Calculated properties

We ran vdW-DF-cx on ReWO6 in P4/mmm, #123 (6 GPa) and found that its cell volume per atom is 13 Å3/atom.
We ran HSE06@PBE on ordered Sn0.5Si0.5S2 in C2, #5 and found that its calculated electronic band gap is 2.7 eV.
We ran r2SCAN on ordered W0.5Mo0.5SSe in P3m1, #156 and found that its calculated electronic band gap is 0.7 eV. In the lab, W0.5Mo0.5SSe (alloy, P63/mmc) shows an optical gap of 1.74 eV (nanostructure, UV-Vis absorbance).
When Mn4Ni3BaO12 in R-3, #148 is calculated with r2SCAN, the highest spin moment of any atom is 3.760 μB.
We ran PBEsol on KLiO8Br2 in R-3m (at 5 GPa) and found that its calculated electronic band gap is 2.8 eV.
We ran SevenNet-l3i5 (machine-learned potential) on NbLaO4 in Cmmm, #65 and found that its cell volume per atom is 15 Å3/atom. Experiment gives NbLaO4 (C2/c) a volume of 13.95 Å³/atom (diffraction).
We ran r2SCAN on Rh3LuC in Pm-3m, #221 and found that its calculated electronic band gap is 0.0 eV.
We ran MACE-MPA-0 (machine-learned potential) on GaTlPAs in Ima2, #46 and found that its G_Hill is 20.21 GPa, its Young's modulus E in the Hill approximation is 54.30 GPa, its highest Γ-point phonon frequency of the simulation cell is 287.9 1/cm and its E − E(Pmm2 ordering) is -0.195 meV atom⁻¹.
We ran r2SCAN on ordered In1.5Al0.5BN3 in Cm, #8 (10 GPa) and found that its calculated direct gap E_g,dir is 1.049 eV.
When ordered Ta0.75Nb0.25NO in Cm, #8 ((001)-plane biaxial strain: +1%) is calculated with r2SCAN, the conduction-band effective mass is 1.26 m0.
We ran LDA on Sn2Cu5Ag in Pm, #6 ((001)-plane biaxial strain: -0.5%) and found that its first-shell Sn bond distance (max.) is 2.930 Å and its lattice strain Δd/d_0 of the (001) planes is 0.699 %.
When SnZrS4 in P-3m1, #164 is calculated with r²SCAN+D3(BJ) (remark: without LO-TO splitting), the highest Γ-point phonon frequency is 360 1/cm.